First-principles data

formula & space group & case & method & remark & result & expt. \\
\hline
CrVO4 & P-421m & +2.4% biaxial strain in the (100) plane & PET-OMat-S (machine-learned potential) & - & elastic strain energy 10.33 meV atom⁻¹; average in-plane stress (tensile positive) 6.776 GPa & - \\
FeHfO$_{3}$ & R$\bar{3}$, No. 148 & - & PET-OMat-S (machine-learned potential) & - & C11 263.7 GPa; C12 161.6 GPa; C13 95.07 GPa; C33 179.7 GPa; C44 11.24 GPa & - \\
ClISb$_{2}$Te$_{2}$ & P3m1, No. 156 & - & PET-OMAD-S+D3(BJ) (machine-learned potential) & - & formation energy -0.43 eV per atom & - \\
GePtZr & F$\bar{4}$3m, No. 216 & - & B3LYP & - & theoretical direct gap E$_{g}$,dir 2.833 eV & - \\
AlFeLa$_{2}$O$_{6}$ & R$\bar{3}$, No. 148 & ε_[1$\bar{1}$00] = +2.4%, uniaxial & GGA-PBEsol & doubtful: the cells may be in different spin or electronic states, so their differences needn't come from the stated change & largest atomic spin magnetic moment 3.956 μ_B; elastic strain energy 3.269 meV atom⁻¹; σ (uniaxial, tension positive) 5.571 GPa & - \\
Hf$_{3}$Sn & Fm$\bar{3}$m, No. 225 & - & GGA-PBEsol & without LO-TO splitting & maximum zone-center phonon frequency (no LO-TO splitting) 161 cm⁻¹ & - \\
Ag$_{2}$InO$_{5}$Sb & P4mm, No. 99 & - & GGA-PBE & - & electronic DOS in a window of about ±0.2 eV centered on the Fermi energy 0.536 states/eV per atom & - \\
cubic ScPb2TaO6 & Fm-3m & - & r²SCAN & - & formation energy -2.61 eV per atom & - \\
GeSi5N8 & I-4 & +1.5% biaxial strain in the (100) plane & GGA-PBEsol & - & total (electronic + ionic) dielectric constant 9.9 & - \\
FeRuSe$_{2}$Te$_{2}$ & P2/m, No. 10 & +1% isotropic strain within the (100) plane & PET-OMat-S (machine-learned potential) & without LO-TO splitting & maximum zone-center phonon frequency (no LO-TO splitting) 279 cm⁻¹ & - \\
HfO$_{8}$Ti$_{3}$ & Cmmm, No. 65 & +4.5% isotropic strain within the (010) plane & GFN1-xTB (tight binding) & - & volume per atom 10.4 Å3/atom & - \\
alpha-cristobalite SiO2 & P41212 & -1.5% uniaxial strain along [001] & optB88-vdW & - & volume per atom 12.4 Å3/atom & unstrained SiO2 (P41212): volume 14.36 Å³/atom (301 K, diffraction) \\
AlIn$_{3}$N$_{6}$Sc$_{2}$ & Fmmm, No. 69 & Fmmm ordering, 67% unlike pairs & GGA-PBE & - & theoretical E$_{gap}$ 0.71 eV & - \\
AgCsH$_{4}$O$_{5}$S & Cm, No. 8 & - & PBE0@PBE & - & theoretical direct gap E$_{g}$,dir 5.764 eV & - \\
Mg$_{3}$Y$_{2}$Zn$_{5}$ & Amm2, No. 38 & - & GGA-PBEsol & - & volume per atom 20.0 Å3/atom & - \\
YSc2N3 & P-3m1 & -2% uniaxial strain along [0001] & GGA-PBE & - & lowest zone-center optical phonon frequency (negative if imaginary) 151.3 cm⁻¹ & - \\
HgMg$_{3}$ & P6$_{3}$/mmc, No. 194 & - & GGA-PBE & - & formation energy -0.16 eV per atom & HgMg3 (phase not stated): formation enthalpy -84.5 kJ/mol (298 K, Knudsen effusion mass spectrometry) \\
willemite-II Si3N4 & I-43d & +1% biaxial strain in the (001) plane & GGA-PBE & - & elastic strain energy 2.166 meV atom⁻¹; average in-plane stress (tensile positive) 3.670 GPa & - \\
Ge$_{2}$NbSi$_{2}$Ti & C2, No. 5 & ε_[100] = -0.5%, uniaxial & GGA-PBE & - & electronic DOS in a window of about ±0.2 eV centered on the Fermi energy 0.274 states/eV per atom & - \\
Cs$_{2}$F$_{2}$GaH$_{4}$Li & C2/m, No. 12 & ε_[001] = -1%, uniaxial & GLLB-SC & - & conduction-band effective mass 0.67 m_e & - \\
C$_{2}$HfTa & R$\bar{3}$m, No. 166 & - & PW91 & - & volume per atom 11.9 Å3/atom & - \\
AuGaSn & I4mm, No. 107 & - & GGA-PBE & - & electronic DOS in a window of about ±0.2 eV centered on the Fermi energy 0.431 states/eV per atom; average v$_{F}$ 10.64 10⁵ m/s & - \\
Al$_{2}$GaInO$_{6}$ & R3, No. 146 & - & MACE-MPA-0+D3(BJ) (machine-learned potential) & - & C44 93.66 GPa; VRH Poisson's ratio 0.290; aggregate compressional wave velocity V$_{P}$ 7.786 km s⁻¹; v$_{t}$ (polycrystal) 4.233 km s⁻¹; θ$_{D}$ from elastic constants 655.5 K & - \\
B2 CsI & - & at p = 2 GPa & GW (G₀W₀@PBE) & - & theoretical direct gap E$_{g}$,dir 5.828 eV & CsI (B2 (CsCl-type), Pm-3m) at ambient pressure: band gap 6.3 eV \\